Computed values

1. monoclinic ordered In0.25Ga0.25Al0.5As0.75Sb0.25 in No. 4, superlattice with 2/2 periodicity: DFT-PBEsol electron effective mass 0.05 electron masses
2. rhombohedral ordered CsPbBr1.5Cl1.5 in No. 166, superlattice with 1/1 periodicity: DFT-PBEsol volume 38 Å³ per atom
3. hexagonal AlAs in No. 186: DFT-PBE formation energy 0.2 eV per atom; vs experimental value: AlAs (F-43m): formation enthalpy -27 kcal/mol
4. hexagonal LaCuSn in No. 194: DFT-PBE (remark: doubtful: it includes the strain energy of another functional's geometry) formation energy -0.6 eV per atom
5. tetragonal Fe2CoRhN in No. 123, superlattice with 1/1 periodicity: SevenNet-0 (machine-learned potential) formation energy 0.0 eV per atom
6. hexagonal CsTaS3 in No. 186: PET-OMat-S (machine-learned potential) formation energy -1.2 eV per atom
7. PtS2, sheet, two layers, turned 180°, S over a deeper S: DFT-PBE (remark: doubtful) electron affinity 4.6 eV
8. GeSc2Se2Te2, 2D sheet: DFT-r2SCAN (remark: doubtful) electron affinity 5.1 eV
9. orthorhombic Ti2Nb2Si3Pd in No. 47: DFT-PBEsol density of states within about 0.4 eV of the Fermi level 0.657 states/eV per atom
10. trigonal CoNiP2 in No. 164: DFT-r2SCAN calculated band gap 0.0 eV
11. tetragonal YTaO4 in No. 119: MACE-MPA-0 (machine-learned potential) formation energy -3.4 eV per atom; vs experimental value: YTaO4 (M' monoclinic, P2/c): formation enthalpy -2067 kJ/mol (powder, 298 K, oxide melt solution calorimetry with literature oxide enthalpies)
12. WSe2, sheet: PW91 ionization energy 5.0 eV
13. La2Pt4AlGeSi2 in P4mm, 1 + 1 superlattice: MS2 (remark: doubtful: it includes the strain energy of another functional's geometry) formation energy -1.0 eV per atom
14. SnSSe, 2D sheet: r²SCAN+D3(BJ) formation energy -0.4 eV per atom
15. cubic Ag in No. 225: DFT-PBEsol density 10.78 g/cm³, lattice constant a 4.051 Å, mean distance from Ag to its 12 nearest neighbours 2.865 Å; vs experimental value: density 10.5 g/cm³ (cubic close-packed), a = 4.09 Å (fcc, 300 K, derived from recommended density)
16. monoclinic HfZrCN in No. 6, superlattice with 2/2 periodicity: DFT-PBE volume 12 Å³ per atom
17. orthorhombic MnFe3Pt2Ni2 in No. 38: LAK (remark: doubtful: it includes the strain energy of another functional's geometry) formation energy -0.2 eV per atom
18. tetragonal ordered Cd0.25Mg0.25Zn0.5S in No. 111: DFT-PBE density 3.688 g/cm³, mean distance to the nearest neighbour 2.408 Å, lattice constant a 5.602 Å, lattice constant c 5.678 Å, mean distance from S to its 4 nearest neighbours 2.439 Å
19. hexagonal ordered Hf0.5Zr0.5N in No. 187: DFT (LDA) volume 11 Å³ per atom
20. orthorhombic ordered Ta0.5Nb0.5As0.5P0.5 in No. 44: PET-OMAD-S (machine-learned potential) volume 16 Å³ per atom
21. hexagonal YAuGe in No. 186: DFT-r2SCAN (remark: doubtful) density of states within about 0.4 eV of the Fermi level 0.162 states/eV per atom
22. rhombohedral LaYLuAlO6 in No. 146, superlattice with 1/1 periodicity: DFT-PBE hole mass (harmonic mean over directions) 2.390 m_e
23. trigonal ordered PtSe0.5S0.5Te in No. 156, superlattice with 1/1 periodicity: PBE+D3(BJ) formation energy -0.4 eV per atom
24. trigonal ordered HgSi0.5Ge0.5N2 in No. 156, superlattice with 2/2 periodicity: DFT-PBEsol (remark: doubtful) density of states within about 0.4 eV of the Fermi level 0.127 states/eV per atom